DFT results

Within optB86b-vdW, tantalum pentaiodide (TaI₅) (space group No. 194) is found to have an atomic volume of 46.8 Å3/atom. CsTl4Cl5 (space group P4/mmm) was studied in r²SCAN+rVV10, where its ΔHf equals -1.43 eV per atom. CuCdOCl (space group R3m) was studied in r²SCAN, where its magnetic moment equals 0.00 μB per atom. Within r²SCAN, Li5Tl (space group F-43m) is found to have a magnetic moment of 0.04 μB per atom. scandium iron silicide (Sc₂FeSi₂) (space group No. 71) was studied in r²SCAN, where its elastic shear modulus equals 78 GPa and its elastic modulus (E) equals 190 GPa. Sc2Ni3Sn2 (space group P-4m2) was studied in PBE, where its magnetic moment equals 0.00 μB per atom. Within r²SCAN+rVV10, CsBe3SeI5 (space group C2) is found to have an atomic volume of 33.1 Å3/atom. Within PBE, Sr2Ca3Mg4In (space group R-3m) is found to have a density ρ of 2.58 g/cm³, an E_hull (compound itself excluded from the hull) of 39 meV per atom, a crystal binding energy relative to isolated atoms of 1.88 eV per atom and a DOS at EF of 0.81 per eV per atom. Within HSE06, potassium indium sulfide (KIn₃S₄) (space group No. 166) is found to have a calculated minimum direct energy gap of 2.13 eV. Within r²SCAN+U+rVV10, cesium molybdenum bromide (Cs₃Mo₂Br₉) (space group No. 160) is found to have a density ρ of 4.64 g/cm³ and an E_hull (compound itself excluded from the hull) of 8 meV per atom. barium copper titanium selenide (BaCu₂TiSe₄) (space group No. 13) was studied in HSEsol, where its ΔHf equals -1.23 eV per atom. Within PBE, LiMnCoSb (space group F-43m) is found to have a magnetic moment of 1.00 μB per atom. rubidium copper trifluoride (RbCuF₃) (space group No. 55) was studied in r²SCAN, where its magnetic moment equals 0.00 μB per atom. β-Zn2V2O7 (space group C2/m) was studied in HSE06, where its calculated minimum direct energy gap equals 3.74 eV. Within r²SCAN, barium calcium mercury oxide (Ba₂CaHgO₄) (space group No. 123) is found to have a magnetic moment of 0.00 μB per atom. Mg3V2O5 (space group R3m) was studied in r²SCAN+U, where its maximum on-site magnetic moment equals 2.15 μ_B, its spontaneous magnetization equals 0.00 T and its ferromagnetic stabilization energy relative to the lowest competing magnetic order equals -441 meV per magnetic atom. Within r²SCAN, silver nickel palladium fluoride (Ag₂NiPdF₆) (space group No. 148) is found to have a ΔHf of -1.57 eV per atom. rubidium nickel palladium fluoride (Rb₂NiPdF₆) (space group No. 225) was studied in r²SCAN+U, where its density ρ equals 5.10 g/cm³. potassium tricyanomethanide (KC₄N₃) (space group No. 187) was studied in HSE06, where its calculated Eg equals 2.67 eV. Cl₆NY₃ (space group No. 2) was studied in r²SCAN+rVV10, where its calculated minimum direct energy gap equals 3.84 eV. uranium copper germanide (UCu₂Ge₂) (space group No. 139) was studied in PBE, where its density ρ equals 9.94 g/cm³, its E_hull (compound itself excluded from the hull) equals 1 meV per atom, its crystal binding energy relative to isolated atoms equals 4.34 eV per atom and its DOS at EF equals 1.21 per eV per atom. the Mn-Fe-Pt compound MnFePt₂ (space group No. 123) was studied in PBE, where its atomic volume equals 14.3 Å3/atom. calcium gold zinc arsenide (Ca₂Au₂ZnAs) (space group No. 26) (spin-restricted) was studied in r²SCAN, where its ΔHf equals -0.83 eV per atom. As measured, Sr4Fe4O11 (Cmmm) has an ordered moment of 3.55 μB (for Fe, the largest, as the other Fe site stays paramagnetic). Within r²SCAN+U, strontium iron oxide (Sr₄Fe₄O₁₁) (space group No. 123) is found to have a maximum on-site magnetic moment of 3.80 μ_B, a spontaneous magnetization of 0.00 T and a ferromagnetic stabilization energy relative to the lowest competing magnetic order of -128.3 meV per magnetic atom. SrCuSbOSe2 (space group P21/m) was studied in r²SCAN+rVV10, where its magnetic moment equals 0.00 μB per atom. Within r²SCAN+U+rVV10, sodium chromium fluoride (Na₂CrF₄) (space group No. 14) is found to have a density ρ of 3.33 g/cm³ and an E_hull (compound itself excluded from the hull) of 71 meV per atom. double perovskite Ba₂NbO₆Tm was studied in PBE, where its atomic volume equals 15.1 Å3/atom. RuSSb (space group No. 14) was studied in HSE06, where its calculated Eg equals 1.54 eV. Within r²SCAN, manganese cobalt nitride (MnCo₂N) (space group No. 5) (remark: the magnetic order is undecided) is found to have a magnetic moment of 1.43 μB per atom. Within r²SCAN+U, lithium chromium oxide (LiCrO₂) (space group No. 12) is found to have a density ρ of 4.44 g/cm³ and an E_hull (compound itself excluded from the hull) of 52 meV per atom. double perovskite strontium yttrium ruthenate was studied in HSE06, where its calculated minimum direct energy gap equals 2.56 eV and its density ρ equals 5.65 g/cm³. anti-Ruddlesden–Popper As₂Ba₄O was studied in r²SCAN, where its density ρ equals 5.14 g/cm³, its E_hull (compound itself excluded from the hull) equals -18 meV per atom and its crystal binding energy relative to isolated atoms equals 4.16 eV per atom.